Simulation summary

1. Cu3Au-type Ir3Sc, neutral Sc monovacancy, supercell size: 32 atoms, chemical potential limit: Sc-rich: r²SCAN E_f 4.93 eV
2. Pd2Si [P31m], Co substituting for Si (site 2 of 2), 1 in 9: LDA (remark: doubtful: it includes the strain energy of another functional's geometry) substitution energy E_sub 3.02 eV
3. Co2MgZr3 [#123]: HSE06 calculated band gap Eg 0.00 eV
4. AuBaLaTe3 [#63], neutral Te antisite on the Au site, 36-atom cell, μi = μi(pure element): r²SCAN+D3(BJ) E_f 1.57 eV
5. Cd3S2Te [P63mc], In substituting for Cd (next to 1 S and 3 Te), 1 in 18: HSE06 calculated width of the largest electronic gap close to EF 0.440 eV, calculated HOMO-LUMO energy gap ΔEHL 0.000 eV
6. CuMoTi6 [#139]: PBEsol minimum optical phonon frequency ω_min at the Γ point (imaginary modes negative) 140.6 cm-1
7. GeHfO4 [#141]: r²SCAN unit-cell parameter a 6.671 Å, c-axis lattice parameter 6.258 Å
8. GeRh3Y2 [#166], substitutional Ga impurity at the Ge site, site fraction 1/4: HSE06 density of states within about 0.4 eV of the Fermi energy 0.401 states/eV per atom
9. ordered Cd0.25Zn0.75Se [#8], substitutional Mg impurity at the Zn site (site 1 of 3), site fraction 1/12: HSE06 calculated width of the largest electronic gap close to EF 2.135 eV, calculated HOMO-LUMO energy gap ΔEHL 2.135 eV [expt.: Cd0.25Zn0.75Se (alloy, F-43m): band gap = 2.46 eV (film, 15 K, photoluminescence)]
10. Cu2S4V [#111]: r²SCAN (remark: doubtful: it includes the strain energy of another functional's geometry) formation energy per atom -0.63 eV per atom
11. BaI2O6 [#15]: HSE06 formation energy per atom -1.03 eV per atom [expt.: formation enthalpy = -1.183 eV/atom (298 K)]
12. AuGa2RhSr(110) [#129], 6.5-Å-thick slab: PBEsol work function 3.67 eV
13. Pt2Si2TiZr [#115], substitutional N impurity at the Si site (site 2 of 2), site fraction 1/8: r²SCAN substitution energy E_sub 3.99 eV
14. Ti4O5 [I4/m], Ag substituting for Ti, 1 in 16: PBEsol substitution energy E_sub 4.96 eV
15. ordered ZnSe0.125Te0.875 [#25]: HSE06 calculated band gap Eg 1.94 eV
16. NbW2Mo8 [C2/m], (100) surface, 5.6 Å film: r²SCAN density of states within about 0.2 eV of the Fermi energy 1.011 states/eV per atom
17. ClCsF2 [#12]: PBEsol bulk modulus B0 11 GPa
18. SrCoSeO6 [P312], (11-20) surface, 9.7 Å film: HISS calculated band gap Eg 3.50 eV
19. Al3GaP2Sb2(010) [#8], 8.2-Å-thick slab: r²SCAN ionisation energy 5.41 eV
20. Bi5SbS3Te6, neutral S vacancy (site 1 of 3) in a sheet, 30-atom cell: HSE03 (remark: doubtful: the cells may differ in a second way, such as a distortion that only some of them made, so their differences needn't come from the stated change) calculated width of the largest electronic gap close to EF 0.987 eV, calculated HOMO-LUMO energy gap ΔEHL 0.987 eV
21. Ag3Pt [#221], substitutional Co impurity at the Pt site, site fraction 1/8: PBEsol density of states within about 0.4 eV of the Fermi energy 0.432 states/eV per atom, spin polarization around the Fermi energy -26.75 %, total magnetic moment per cell 1.766 μB, maximum site-projected spin moment 1.863 μB
22. Zn8S5Te3 [P3m1], Cd substituting for Zn (site 6 of 8), 1 in 32: HSE06 substitution energy E_sub 0.23 eV
23. AlIrMgRh(110) [#216], 6.4-Å-thick slab: HSE06 (remark: doubtful) density of states within about 0.2 eV of the Fermi energy 0.465 states/eV per atom
24. CLa2NNi4Sb2 [#12]: BEEF-vdW density of states within about 0.4 eV of the Fermi energy 0.759 states/eV per atom, formation energy referenced to the Cmcm phases of LaNi2SbN and LaNi2SbC 3.721 meV/atom
25. Al3GaIn2P6 [#8]: PBEsol (remark: doubtful) conduction-band effective mass 0.23 m₀
26. N2Nb3O [#123]: r²SCAN density ρ 7.061 g/cm^3, mean NN distance 2.090 Å, mean nearest-neighbour (NN) distance of oxygen for a coordination number of 4 2.145 Å, mean nearest-neighbour (NN) distance of nitrogen for a coordination number of 4 2.103 Å
27. V11Ru [Immm], (001) surface, 6.2 Å film: PBEsol density of states within about 0.2 eV of the Fermi energy 1.446 states/eV per atom
28. WMnNi2 [I4/mmm]: HSE06 density of states within about 0.2 eV of the Fermi energy 0.283 states/eV per atom, spin polarization around the Fermi energy -22.30 %, maximum site-projected spin moment 3.271 μB
29. TaMoN [P4/nmm], (110) surface, 10.8 Å film: PBEsol work function 3.87 eV
30. NaO2Y [#15]: DD-RSH-CAM calculated width of the largest electronic gap close to EF 7.707 eV, calculated HOMO-LUMO energy gap ΔEHL 7.707 eV
31. K2SrZn2SeS3 [Cm]: SevenNet-0+D3(BJ) (machine-learned potential) bulk modulus B0 28 GPa
32. rutile IrO2(100), 9.0-Å-thick slab: r²SCAN (remark: doubtful: it includes the strain energy of another functional's geometry) γ_surf 2.38 J m-2